Calculated properties

We ran r2SCAN on an O atom (bonded to 3 Ga; 2.69 Å from the defect) at an O vacancy holding one H (charge -1; as H on metal; the missing O was bonded to 1 In and 2 Ga; nearest metals Ga at 2.0 Å, In at 2.1 Å, Ga at 2.2 Å, Ga at 2.6 Å and Ga at 3.4 Å) in amorphous indium gallium zinc oxide with an atomic ratio of In:Ga:Zn = 2:3:1 (remark: such values missed their lab check; a learned potential made the glass; it may ionize in a larger cell; metals trap two of the electrons, and in HSE06 such forms are almost never as stable as charge +1) and found that its ¹⁷O quadrupolar coupling constant C_Q is 5.20 MHz and its asymmetry ηQ of the quadrupole coupling tensor is 0.61.
When wurtzite Ga0.75Sc0.25N alloyed with Al at 16.7% of the cation sites (unstressed, disorder represented by a single Ga28Sc12Al8N48 quasirandom cell) is calculated with PBEsol, the unit-cell parameter a is 3.259 Å and the cell length c is 5.154 Å.
We ran r2SCAN on an H atom (neighbours Ga at 1.69 Å (which has 3 O), In at 2.12 Å (5 O); nearest O at 2.64 and 2.79 Å) at an O vacancy holding two H (charge +2; as one H on metal and a hydroxyl; the missing O was bonded to 2 In, 1 Ga and 1 Zn; nearest metals Ga at 1.9 Å, In at 2.2 Å, In at 2.6 Å, Zn at 2.6 Å and Zn at 3.5 Å) in reduced-density amorphous InGaZnO4 (ρ = 4.75 g cm⁻³) (remark: such values missed their lab check, which had only other elements; a learned potential made the glass) and found that its ²H quadrupole coupling constant C_Q is 0.044 MHz and its asymmetry ηQ of the quadrupole coupling tensor is 0.53.
We ran scalar-relativistic r2SCAN on the isolated neutral Sc–Fe diatomic system (most stable electronic state found) and found that its energy separation of the two lowest-lying electronic configurations found at an internuclear distance of 1.6 Å is 0.33 eV.
When the Rh/ZrN/Rh sandwich with fcc (111) metal and a 4-plane B1 ZrN(001) interlayer (films in order from the bottom, supercell of 5/3/5 surface cells, strained ≤ 1.6% to match, close-packed rows of each film at 14° then 14° to those of the film below, no misorientation between the two leads) is calculated with r2SCAN (remark: an idealized interface), the interlayer distance from the underlying Rh to the ZrN is 2.61 Å, the shortest Rh–N interatomic distance at the lower Rh/ZrN interface is 3.05 Å and the shortest Rh–Zr interatomic distance at the lower Rh/ZrN interface is 2.60 Å.
We ran PBEsol ΔSCF on HSE06 geometries on a Si atom (bonded to 1 H at 1.45 Å, 2 O at 1.64 to 1.65 Å and 1 Si at 2.30 Å; bonded to the added H; 0.5 Å into the amorphous SiO2 from the interface) at a regular Si-Si bond with added 2 H (charge 0; 0.6 Å into the Si from the interface) in a stack of (001)Si/SiO2 structure (model no. 3) (remark: atoms' shifts narrowly missed their lab check; one small model of the interface; atoms move off their sites; a lower structure may be missing; the frozen core made Si's shifts 12% too large in test molecules; includes this model's interface dipole) and found that its Si 2p core-level shift relative to the mean binding energy inside defect-free Si is 1.77 eV, its initial-state part of ΔEB(Si 2p) w.r.t. the mean EB of interior sites in the Si with the defect absent is 0.63 eV and its final-state contribution to the Si 2p core-level shift relative to the mean line inside defect-free Si is 1.14 eV.
When an N atom (in N2; bonded to N) of reacted N2O (split into N2 (on Cu) and O (on Cu)) on clean Cu(111) surface (adsorption density 1.14 nm⁻²) is calculated with r2SCAN ΔSCF on r2SCAN+rVV10 geometries (remark: not checked against measurements; other products may be lower), the N 1s binding energy shift relative to N bonded to N in gas-phase N2O, after adding the work function of the adsorbate-free surface is -3.86 eV, the N 1s core-level shift in the initial-state approximation (referenced to N bonded to N in gas-phase N2O, with the pre-adsorption work function added) is 0.94 eV and the final-state relaxation contribution to the N 1s chemical shift referenced to N bonded to N in the free N2O molecule with the pre-adsorption surface work function added is -4.80 eV.
When an O atom (bonded to 1 In and 3 Zn; 3.68 Å from the defect) at interstitial H (charge +1; as a hydroxyl; nearest metals Zn at 2.4 Å, In at 2.5 Å, In at 2.8 Å, In at 3.0 Å and In at 3.1 Å) in amorphous In-Ga-Zn oxide (In:Ga:Zn = 5:1:3) is calculated with r2SCAN (remark: not checked against measurements; a learned potential made the glass; without the cell's charged background, about 0.2 eV higher per unit of positive charge; with the core hole its sign may differ), the ΔEB(O 1s, initial state) with respect to the pristine-film O average is 0.36 eV and the ΔEB(O 1s, initial state) with respect to the same site in the defect-free cell is 0.22 eV.
When the TiB2 (31-41) twin boundary (AlB2 type) is calculated with PBEsol + Landauer transport (remark: the same calculation in r2SCAN missed its lab check on pure metals' clean boundaries; its magnetic state is unsure), the spin-up RA product is 7.50 fΩ m² and the spin-down resistance-area product is 7.50 fΩ m².
When an O vacancy in amorphous In-Ga-Zn oxide (In:Ga:Zn = 2:1:3) (162-atom sample no. 4) is calculated with HSE06 + transition-state theory with r2SCAN prefactors (remark: a learned potential made the glass; not checked against measurements; corrected for the glass's own relaxation), the activation energy of diffusion for the defect in the +2 charge state, 100–400 °C is 1.60 eV and the log10 of the frequency factor D0 for diffusion in cm²/s, charge +2, 100–400 °C is -0.8.
When the SiHCl2⁻ + Cl dissociation channel of isolated SiHCl3⁻ is calculated with ωB97M-V//ωB97X-D3(BJ) (remark: not checked against measurements), the dissociation energy at 0 K is 2.78 eV.
When the MoSi2(112) surface reaction MoO2Cl2* → MoOCl2* + O* (tetragonal structure, Si-terminated slab, 12.1 at./nm² of preadsorbed O) (1.24 nm² surface supercell) is calculated with optB88-vdW//rev-vdW-DF2 (remark: this method puts whole depositions too far uphill; the surface itself rearranges; an adsorbed state may be short-lived; it may split as it lands; the layer rearranges into a higher form than its reference, and a lower one may exist; the layer has a lower arrangement that the search missed; may include a further rebuilding of the surface), the ΔE_rxn (species adsorbed separately) is 1.43 eV.
We ran r2SCAN+rVV10 on an N atom (bonded to H, and to 3 Ir of the surface) of intact adsorbed NH on clean Ir(111) surface (adsorption density 0.98 nm⁻²) and found that its nitrogen–hydrogen bond length is 1.02 Å, its shortest adsorbate–surface N–Ir distance is 2.00 Å, its d_max(N–Ir_surf) is 2.01 Å and its height along the surface normal, measured from the adsorbate-free slab's topmost heavy atom is 1.3 Å.
When the reaction In(CH3)3(g) + H* → In(CH3)2* + CH4(g) (exchange with a surface group; the molecule's C atom bonds to the surface group's H atom, and the rest of the molecule stays on the surface) at a surface N adatom on H-covered 2×2 InN(0001) with adsorbed N adatoms (surface cell area 1.30 nm²) is calculated with rev-vdW-DF2//r2SCAN+rVV10 (remark: not checked against measurements), the Ea from the adsorbed state is 0.99 eV, the ETS relative to separated reactants is 0.52 eV, the backward barrier from the adsorbed products is 1.50 eV and the overall reaction barrier, maximum energy rise from any state to a subsequent state, including product desorption is 0.99 eV.
When antipolar Pbca-HfO2 with 9.38% of the host cations replaced by barium and 4.69% of the oxygen sites left vacant to compensate (unstressed, disorder represented by a single Hf29Ba3O61 quasirandom cell) is calculated with r2SCAN+rVV10, the cell volume per cation is 34.14 Å³.
When BaSn2Zn2 [No. 129] is calculated with r2SCAN, the a-axis lattice constant is 4.760 Å and the cell length c is 11.293 Å. As measured, BaSn2Zn2 (P4/nmm) has a = 4.746, c = 11.33 Å (powder X-ray diffraction).